First-principles data

According to r²SCAN+rVV10, Rb2AlF5 (space group P4/mmm) has a B0 of 32 GPa.
According to DFT-PBE, NiSiTm (space group No. 62) has a B0 of 119 GPa.
At the r²SCAN+rVV10 level, BiCsO2 (space group No. 57) shows a B0 of 18 GPa.
According to DFT (r2SCAN), Al4V3Zn5 (space group No. 139) has a B0 of 121 GPa.
According to DFT (r2SCAN), calcite-type AlBO3 has a B0 of 227 GPa. Experiment gives it a bulk modulus of 207.2 GPa (synchrotron powder XRD in a diamond anvil cell at room temperature).
According to DFT (r2SCAN), AgAuGd (space group No. 107) has a B0 of 91 GPa.
At the DFT (r2SCAN) level, Be4FeNi3 (space group No. 123) shows a B0 of 187 GPa.
At the DFT (r2SCAN) level, AlF4Na (space group No. 63) shows a B0 of 74 GPa.
According to DFT (r2SCAN), alpha-MoTe2 has a B0 of 27 GPa. In the lab, it shows a bulk modulus of 39.41 GPa (powder, synchrotron X-ray diffraction in a diamond anvil cell).
According to r²SCAN+rVV10, Cu2Se4Th (space group No. 66) has a B0 of 72 GPa.
According to DFT (r2SCAN), rock-salt NV (space group No. 225) (no spin) has a B0 of 339 GPa. As measured, NV (B1, Fm-3m) has a bulk modulus of 268 GPa (film on MgO substrate).
At the r²SCAN+U level, Cr2F12ScZr (space group No. 1) shows a B0 of 14 GPa.
At the r²SCAN+U level, AlMoO4 (space group No. 2) shows a B0 of 230 GPa.
According to DFT (r2SCAN), AsCaPd (space group No. 194) has a B0 of 76 GPa.
At the DFT (r2SCAN) level, B2F7Na (space group No. 5) shows a B0 of 11 GPa.
According to DFT (r2SCAN), PPd2Zn (space group No. 31) has a B0 of 141 GPa.
At the DFT-PBE level, Gd2Pd3RhSn2 (space group No. 160) shows a B0 of 112 GPa.
At the DFT (r2SCAN) level, MnIr3 (space group Pm-3m) shows a B0 of 287 GPa.
According to r²SCAN+rVV10, As2KNaO12Te2 (space group No. 3) has a B0 of 71 GPa.
At the r²SCAN+rVV10 level, Ag2NaSrTe4 (space group No. 99) (no spin) shows a B0 of 37 GPa.
At the DFT (r2SCAN) level, full-Heusler Co2HfSn shows a B0 of 171 GPa.
At the DFT (r2SCAN) level, Nb5Re2SnW2 (space group No. 166) shows a B0 of 233 GPa.
According to DFT (r2SCAN), Ni2OsTa (space group No. 59) has a B0 of 274 GPa.
According to r²SCAN+rVV10, KN4O2Re3 (space group No. 8) has a B0 of 77 GPa.
At the DFT-PBE level, CaF6Ti (space group No. 225) shows a B0 of 56 GPa. Experimentally, CaF6Ti (Fm-3m) has a bulk modulus of 29 GPa (powder, 295 K, high-pressure X-ray diffraction).
At the DFT (r2SCAN) level, AsCaNi (space group No. 194) shows a B0 of 82 GPa.
At the DFT (r2SCAN) level, B6GdSc2 (space group No. 191) shows a B0 of 180 GPa.
According to DFT (r2SCAN), elpasolite BiCs2F6Na has a B0 of 37 GPa.
At the DFT (r2SCAN) level, In3La2 (space group No. 127) shows a B0 of 54 GPa.
At the DFT (r2SCAN) level, NpFe4P12 (space group Im-3) shows a B0 of 169 GPa.
According to DFT (r2SCAN), NaPSr (space group No. 189) has a B0 of 41 GPa.
According to r²SCAN+rVV10, BaTaO2F3 (space group P21) has a B0 of 55 GPa.